{"compound": "TiRh4", "space_group": "I4/mmm", "method": "DFT (LDA)", "E_form [eV atom⁻¹]": -0.27}
{"compound": "CGe3", "space_group": "P63mc", "method": "DFT (r2SCAN)", "density of electronic states g(E) within roughly 0.2 eV on either side of the Fermi level [states/eV per atom]": 0.128}
{"compound": "MoNb2V", "space_group": "Fm-3m", "method": "TPSS", "cell volume per atom [Å³ per atom]": 16.1}
{"compound": "CuPtTi", "space_group": "P-6m2", "method": "DFT (PBEsol)", "ρ0λ averaged over transport directions [10⁻¹⁶ Ω m²]": 6.405, "product of resistivity and electron mean free path in the ab plane [10⁻¹⁶ Ω m²]": 8.008, "c-axis resistivity–mean free path product [10⁻¹⁶ Ω m²]": 4.573, "Hill-averaged Poisson ratio": 0.407, "polycrystalline P-wave velocity [km/s]": 4.563, "speed of sound (shear waves, polycrystal) [km/s]": 1.804}
{"compound": "N2Zr3", "space_group": "R-3m", "method": "SOGGA", "density of electronic states g(E) within roughly 0.2 eV on either side of the Fermi level [states/eV per atom]": 0.554}
{"compound": "CuNa4O2RbSe", "space_group": "P4/mmm", "system": "lattice fixed to that of KNa4CuO2Se", "method": "DFT (r2SCAN)", "remark": "without LO-TO splitting", "highest Γ-point phonon frequency [cm-1]": 703}
{"compound": "InMgPt2", "space_group": "Pmm2", "method": "DFT (PBEsol)", "speed of sound (shear waves, polycrystal) [km/s]": 1.648, "θD from elastic constants [K]": 218.0}
{"compound": "MoP2", "space_group": "P-6m2", "method": "DFT (r2SCAN)", "length of lattice vector a [Å]": 3.349, "lattice parameter c [Å]": 5.069, "mass density [g cm⁻³]": 5.325, "mean nearest-neighbour distance [Å]": 2.254, "P–neighbour distance averaged over the 4 closest atoms [Å]": 2.355}
{"compound": "ordered Hf0.75Zr0.25N", "space_group": "P4/mmm", "method": "optB88-vdW", "E_form [eV atom⁻¹]": -1.97}
{"compound": "AlAs", "space_group": "P42/mnm", "method": "DFT (LDA)", "cell volume per atom [Å³ per atom]": 23.5, "measured": "AlAs (F-43m): volume = 22.67 Å³/atom (diffraction)"}
{"compound": "AsPSnZn", "space_group": "I212121", "method": "PET-MAD-S 1.6 (machine-learned potential)", "E_form [eV atom⁻¹]": -0.27}
{"compound": "ordered Cd0.5Hg0.25Zn0.25S", "space_group": "R3m", "system": "uniaxial strain ∥ [1-100]: +3%", "method": "DSH+SOC", "computed band gap [eV]": 1.86}
{"compound": "C2N4NbZr5", "space_group": "P-6m2", "method": "r2SCAN+SOC", "density of electronic states g(E) within roughly 0.4 eV on either side of the Fermi level [states/eV per atom]": 0.238}
{"compound": "ordered TaMoGe0.5Si0.5", "space_group": "P4mm", "method": "LAK", "density of electronic states g(E) within roughly 0.2 eV on either side of the Fermi level [states/eV per atom]": 0.655}
{"compound": "YSbO3", "space_group": "R3m", "system": "at 1.5 GPa", "method": "DFT (PBEsol)", "remark": "without LO-TO splitting", "highest Γ-point phonon frequency [cm-1]": 664}
{"compound": "CGeSi6", "space_group": "R3m", "method": "GFN1-xTB (tight binding)", "cell volume per atom [Å³ per atom]": 19.9}